Computed values

DFT (r2SCAN) run on spinel CdIn2O4 (space group Fd-3m, #227), +2% (110) biaxial strain finished: atomic volume = 14.2 Å^3/atom [experiment: unstrained CdIn2O4 (Fd-3m): volume = 13.75 Å³/atom (diffraction)]
DFT-PBEsol run on In5Al2Sb7 (space group R3m, #160) finished: atomic volume = 33.0 Å^3/atom
DFT (LDA) run on Ti2PS2 (space group C2/m, #12) finished: atomic volume = 16.4 Å^3/atom
DFT (r2SCAN) run on La3YLu2Sb3Bi3 (space group Cm, #8) finished: atomic volume = 32.7 Å^3/atom
MACE-MPA-0 (machine-learned potential) run on GdCuO2 (space group P63/mmc), -2% biaxial strain in the (0001) plane finished: atomic volume = 16.0 Å^3/atom
BEEF-vdW run on Rb2BrI (space group R-3m, #166) finished: atomic volume = 49.1 Å^3/atom
DFT (r2SCAN) run on Ag4LiI5 (space group R-3m, #166) finished: atomic volume = 28.5 Å^3/atom
MACE-MPA-0 (machine-learned potential) run on GaAl3N2P2 (space group Pm, #6) finished: atomic volume = 15.1 Å^3/atom
N12 run on RhTeS2 (space group C2/m, #12) finished: atomic volume = 20.5 Å^3/atom
DFT (LDA) run on HfSnO4 (space group I4_1/amd, #141) finished: atomic volume = 12.5 Å^3/atom
DFT (LDA) run on Sn5Pb3Si2 (space group Cm, #8) finished: atomic volume = 31.0 Å^3/atom
DFT (LDA) run on Hg3As2Br2 (space group P-1, #2) finished: atomic volume = 27.8 Å^3/atom